According to optB86b-vdW, Ba2VO4 in I4/mmm has a net magnetic moment μ of 0.11 μB/atom.
In the lab, SmCo3B2 (P6/mmm) shows a volume of 11.29 Å³/atom (diffraction). At the DFT (PBEsol) level, hexagonal SmCo₃B₂ in P6/mmm shows a volume of 10.6 Å3/atom.
At the DFT (r2SCAN) level, triclinic Ti₈FeCo₃In₄ in P1 (at p = 12 GPa) shows a maximum distance from In to its first-shell neighbors of 3.032 Å and a ΔV/V of -8.358 %.
At the hybrid DFT (HSE06) level, tetragonal LaMnNP in P4/nmm (ferromagnetic configuration) shows a theoretical E_gap of 0.00 eV.
According to DFT (PBEsol), B2PAs in R3m (-1.2% biaxial strain in the (10-10) plane) has a static relative permittivity of 9.7.
At the r²SCAN-L level, trigonal Sn₄S₄SeTe₃ in P3m1 shows a theoretical E_gap of 0.00 eV.
Measurements on Co (Fm-3m) find a volume of 11.13 Å³/atom (291 K, diffraction). At the EAM (force field) level, bcc Co shows a volume of 11.2 Å3/atom.
According to HISS, tetragonal GdRu₂Si₂ in I4/mmm has a theoretical E_gap of 0.00 eV.